Simulation summary

NbAgRb₂S₄ in Fddd, orthorhombic
functional: HSE06 hybrid DFT
volume: 31.0 Å³ per atom
observed: volume = 29.60 Å³/atom (diffraction)

In₂Rh₄LaCa in P-6m2, hexagonal
functional: r2SCAN meta-GGA
density of states within about 0.2 eV of the Fermi level: 0.547 states/eV per atom

AlZn₃Sc₄ in R-3m, rhombohedral
functional: HSE06 hybrid DFT
density of states within about 0.4 eV of the Fermi level: 0.501 states/eV per atom

AlNi₅ in P-62m, hexagonal
functional: r2SCAN meta-GGA
magnetic moment: 0.34 μB per atom

Pd2SeS3 in Pc, sheet, 2 layers
functional: rVV10
ionization energy: 5.18 eV

Hf3Ti7Ga3Sb3 in P-62m, neutral Ga-on-Sb antisite, 32-atom cell, from the pure elements
functional: rev-vdW-DF2
remark: doubtful: it includes the strain energy of another functional's geometry
formation energy: 0.14 eV

Ti₂N(11-20) slab in P-31m, trigonal, 10.2 Å thick layer
functional: r2SCAN+D3(BJ)
theoretical band gap: 0.00 eV

PtTaGe in Pnma, orthorhombic
functional: DFT (PBEsol)
formation energy: -0.47 eV per atom

In₄CuIr in P4/mmm, tetragonal, neutral indium-on-copper antisite defect, 24-atom supercell
functional: SOGGA
density of states within about 0.4 eV of the Fermi level: 0.424 states/eV per atom

ZnRhHf₂, slab model of the (110) surface, film thickness ~9 Å
functional: HSE06 hybrid DFT
theoretical band gap: 0.00 eV

Ni₂PdCa in R-3m, rhombohedral, neutral missing palladium atom (6-fold site), relative to the pure elements, supercell of 36 atoms
functional: vdW-DF
remark: doubtful: it includes the strain energy of another functional's geometry
formation energy: 2.11 eV

CdMgRb₂F₆ in Fm-3m, cubic, neutral missing fluorine atom, relative to the pure elements, supercell of 30 atoms
functional: HSE06 hybrid DFT
remark: doubtful: it includes the strain energy of another functional's geometry
formation energy: 5.55 eV

TiCsO₆I in P312, trigonal, neutral missing oxygen atom, relative to the pure elements, supercell of 27 atoms
functional: r2SCAN meta-GGA
formation energy: 1.57 eV

PtSnV2Se8 in C2/m
functional: rVV10
lattice constant a: 13.18 Å
lattice constant b: 7.371 Å
lattice constant c: 5.679 Å
density: 6.308 g/cm³
mean distance to the nearest neighbour: 2.577 Å
β of the conventional cell: 90.00 °

Al₃Mn₃SiGe₂ in Fmm2, orthorhombic
functional: r2SCAN meta-GGA
elastic Debye temperature: 663.0 K

NiPd₂Co₂(11-20) slab in R3m, rhombohedral, 6.5 Å thick layer
functional: DFT (PBEsol)
surface energy: 2.13 J/m²